We ran GFN1-xTB (tight binding) on GeSi7 in R3 (+3.38% shear strain between [1-100] and [0001]) and found that its density of states within about 0.2 eV of the Fermi level is 0.125 states/eV per atom, its energy relative to the unstrained cell is 3.379 meV/atom and its shear stress is 1.532 GPa.
We ran DFT (r2SCAN) on C15 ZrFe2 and found that its elastic constant C44 is 95.35 GPa, its largest spin moment on one atom is 2.514 μB, its Poisson's ratio (Hill average) is 0.238, its longitudinal speed of sound in a polycrystal is 5.753 km/s, its transverse speed of sound in a polycrystal is 3.373 km/s and its elastic Debye temperature is 452.3 K. Measurements on ZrFe2 (Fd-3m) find an ordered moment of 1.56 μB (MgCu2 type, for Fe), a Poisson's ratio of 0.26 (polycrystal, derived from the sound-velocity E and G of Okada et al.), a longitudinal speed of sound of 5.674 km/s (polycrystal, 99.1% dense, ultrasonic), a transverse speed of sound of 3142 m/s, or 3.142 km/s (C15 Laves, polycrystal, 0.9% porosity, ultrasonic pulse-echo) and a Debye temperature of 432 K (polycrystal, from elastic constants, from sound velocities).
We ran DFT (PBE) on beta-MoGe2 and found that its density of states within about 0.2 eV of the Fermi level is 0.255 states/eV per atom and its mean Fermi velocity is 3.866 10⁵ m/s.
When WAg in Cmme is calculated with DFT (PBEsol), the volume is 16.3 Å³/atom.
We ran DFT (PBE) on rhombohedral CoCuSi4 in R-3m, No. 166 (+4.5% biaxial strain in the (0001) plane) and found that its density of states within about 0.2 eV of the Fermi level is 0.329 states/eV per atom, its energy relative to the unstrained cell is 40.40 meV/atom and its mean in-plane stress, positive in tension is 9.707 GPa.
We ran PBE+D3(BJ) on monoclinic CsLuS2O8 in C2/m, No. 12 (remark: without LO-TO splitting) and found that its highest zone-center phonon frequency is 1244 cm-1.
We ran r²SCAN0 on monoclinic ordered Hf0.5Zr0.25Ti0.25O2 in C2/m, No. 12 (-2.25% biaxial strain in the (001) plane) and found that its computed smallest direct gap is 5.248 eV.
We ran AM05 on trigonal NbMoCN in P3m1, No. 156 (+1.2% biaxial strain in the (0001) plane) and found that its volume is 10.7 Å³/atom.
When YGaAl2N4 in P-42m is calculated with hybrid DFT (HSE06), the computed band gap is 3.11 eV.
We ran DFT (PBEsol) on Mg3Sb2 in P-3m1 (-2.25% biaxial strain in the (0001) plane, other dimensions held) and found that its energy relative to the unstrained cell is 9.955 meV/atom and its mean in-plane stress, positive in tension is -2.895 GPa.
When Co2OS in P-4m2 (spins alternating (110) planes) is calculated with DFT (PBE), the net magnetic moment is 0.00 μB/atom.
When rhombohedral ordered AlP0.2As0.2Sb0.6 in R3m, No. 160 is calculated with DFT (r2SCAN), the hole mass (harmonic mean over directions) is 0.246 m_e.